DFT results

Crystal, Symmetry, Functional, Volume [Å³ per atom], experiment
8H-ZnS, P6_3mc, DFT (LDA), 18.7, "volume = 19.71 Å³/atom (8-layer polytype, diffraction)"
Ru1 Y2 Zn1, P4/mmm, DFT-PBEsol, 20.5, -
BaSn2O3, C2/c, PET-OMat-S (machine-learned potential), 21.7, -
Ac1 Na2 Sc1 Se4, P2/m, DFT-PBEsol, 26.2, -